monoclinic Cs$_{2}$ZnSnTe$_{3}$Se in Cm was studied in DFT (PBEsol), where its longitudinal speed of sound in a polycrystal equals 2.401 km/s, its transverse speed of sound in a polycrystal equals 1.328 km/s and its elastic Debye temperature equals 134.1 K.
NbV7W6 in Pm was studied in PET-MAD-S 1.6 (machine-learned potential), where its volume equals 15 Å³/atom.
The V$_\text{As}$ (q = 0) defect in rhombohedral B$_{4}$P$_{2}$AsSb in R3m (72 atoms per supercell) was studied in DFT (PBEsol) (remark: doubtful: the moment doesn't fit the electron count, so bands are partly filled on this k-mesh), where its net spin moment of the cell equals 0.889 μB and its largest spin moment on one atom equals 0.111 μB.
Within DFT-LDA, IrF4 in Fdd2 (remark: doubtful: the smearing may have much effect on the result) is found to have a net moment of 0.1 μB/atom.
Within PET-OMat-S (machine-learned potential), monoclinic Pd$_{5}$Sn in C2/m is found to have an energy of formation of -0.4 eV/atom.
a monoclinic Pb3SSeTe(110) slab in C2/m (film 12.4 angstroms in thickness) was studied in HISS, where its computed band gap equals 1.6 eV.
the (010) orthorhombic LaBi$_{2}$Sb$_{2}$ surface in Cmcm (13.7 Å slab) was studied in DFT-LDA, where its work function equals 4.4 eV.
Hf substituting for Ir in IrAl3 in P63/mmc (25% Hf) was studied in BEEF-vdW, where its density of states within about 0.4 eV of the Fermi level equals 0.310 states/eV per atom.
The Cr$_\text{P}$ defect in orthorhombic silver thiophosphate (Ag$_{3}$PS$_{4}$) in Pmn2$_{1}$ (on 1 of 4 sublattice sites) was studied in hybrid DFT (HSE06), where its computed widest gap near the Fermi level equals 1.210 eV, its computed gap between filled and empty levels equals 0.371 eV, its net spin moment of the cell equals 1 μB and its largest spin moment on one atom equals 1.884 μB. When undoped Ag3PS4 (Pmn21) is measured, the band gap is 2.43 eV (powder, diffuse reflectance).
Within r²SCAN+SOC, the (0001) trigonal Sr$_{2}$PtSn$_{6}$ surface in P$\bar{3}$m1 (12.0 Å slab) (remark: doubtful: the cells may differ in a second way, such as a distortion that only some of them made, so their differences needn't come from the stated change) is found to have a work function of 4.3 eV.
Within PBEsol+D3(BJ), the (100) tetragonal AuAsO$_{4}$ surface in I$\bar{4}$ (6.0 Å slab) (remark: doubtful: it includes the strain energy of another functional's geometry) is found to have a surface energy of 0.5 J/m2.
Within r²SCAN+D3(BJ), Ru substituting for Ta (site 2 of 2) in Bi4Ta2O11 in P-1 (1 in 4) is found to have a net spin moment of the cell of 3 μB and a largest spin moment on one atom of 1.679 μB.
The N$_\text{C}$ defect (site 4 of 6) in rhombohedral Sn$_{2}$Si$_{5}$C$_{6}$Ge in R3m (on 1 of 18 sublattice sites) was studied in hybrid DFT (HSE06), where its density of states within about 0.4 eV of the Fermi level equals 0.105 states/eV per atom.
Within PBEsol+DMFT, a two-dimensional structure of tetragonal Ni$_{5}$GeS$_{2}$ in I4/mmm (thickness 1 layer) is found to have a largest lasting moment of a d shell in the paramagnet of 0.105 μB, a largest instantaneous moment of a d shell of 1.037 μB and a mass enhancement of the quasiparticles of 1.386.
The Pd$_\text{Nb}$ defect in cubic NbRh$_{3}$ in Pm$\bar{3}$m (25% Pd doping) was studied in DFT (r2SCAN), where its density of states within about 0.4 eV of the Fermi level equals 0.927 states/eV per atom.
monoclinic W$_{5}$Mo in C2/m was studied in PET-OMat-S (machine-learned potential), where its volume equals 16 Å³/atom.
Within N12, the In$_\text{Ga}$ defect in rhombohedral Y$_{4}$PdAg$_{2}$Ga in R$\bar{3}$m (on 1 of 4 sublattice sites) (remark: doubtful: it includes the strain energy of another functional's geometry) is found to have a substitution energy of 0.3 eV.
The H$_\text{i}$ (q = 0) defect in trigonal TiPtSe$_{3}$Te in P3m1 (24 atoms per supercell) was studied in rVV10, where its density of states within about 0.4 eV of the Fermi level equals 0.551 states/eV per atom.
The (11-20) surface of HfTiN2 in P63/mmc (4.6 Å film) was studied in DFT (PBEsol), where its work function equals 3.3 eV.
Within hybrid DFT (HSE06), the (11-20) surface of Hg4ZnSe2Te3 in R3m (6.6 Å film) is found to have an ionization energy of 5.5 eV.
A two-dimensional structure of Td-tungsten ditelluride (2-layer slab) was studied in r²SCAN+rVV10, where its cleavage energy equals 0.3 J/m2.
the (010) monoclinic Ti$_{2}$Se$_{3}$ surface in P2$_{1}$/m (3.5 Å slab) was studied in GAM, where its work function equals 4.7 eV.
W3Se3S2Te in Cm was studied in LC-ωPBE, where its computed band gap equals 5.2 eV.
Within DFT (r2SCAN), the Te$_\text{Mg}$ defect in LiNbO3-type magnesium titanate in R3c (on 1 of 8 sublattice sites) is found to have a computed widest gap near the Fermi level of 2.308 eV and a computed gap between filled and empty levels of 0.000 eV. Measurements on undoped MgTiO3 (R-3) find a band gap of 3.7 eV (298 K).
The Zn$_\text{Tl}$ defect in cubic Tl$_{2}$ReCl$_{6}$ in Fm$\bar{3}$m (on 1 of 8 sublattice sites) was studied in DD-RSH-CAM (remark: not the ground state; doubtful: the cell's symmetry or starting geometry may have kept it from a lower structure), where its computed widest gap near the Fermi level equals 2.560 eV and its computed gap between filled and empty levels equals 2.560 eV.
monoclinic FeZrBr$_{6}$ in C2/m was studied in PBEsol+DMFT, where its largest lasting moment of a d shell in the paramagnet equals 3.910 μB and its largest instantaneous moment of a d shell equals 3.946 μB.
Within optB88-vdW, the Nb$_\text{Sc}$ defect in rhombohedral ScZr$_{3}$Ru$_{4}$ in R$\bar{3}$m (on 1 of 4 sublattice sites) is found to have a density of states within about 0.4 eV of the Fermi level of 0.342 states/eV per atom.
Within DFT (r2SCAN), tetragonal Cs$_{2}$SnBr$_{4}$I$_{2}$ in I4/mmm (remark: doubtful) is found to have a hole mass (harmonic mean over directions) of 1.038 m_e.
monoclinic In$_{5}$P$_{2}$As$_{2}$Sb in Cm was studied in DFT (r2SCAN), where its volume equals 29 Å³/atom.
A (001) film of Ni8Ga2Sb (about 11 Å thick (on the ordered crystal's own axes)) was studied in hybrid DFT (HSE06), where its density of states within about 0.2 eV of the Fermi level equals 0.466 states/eV per atom.
Within hybrid DFT (HSE06), a (10$\bar{1}$0) slab of Hf$_{6}$AgSb$_{2}$ (film thickness ~13 Å, plane indexed on the ordered lattice, Sc replacing the outermost Hf atoms) is found to have a work function of 3.7 eV.
rhombohedral Sr$_{3}$Lu$_{4}$O$_{9}$ in R3 was studied in r²SCAN+rVV10, where its computed widest gap near the Fermi level equals 3.722 eV and its computed gap between filled and empty levels equals 3.722 eV.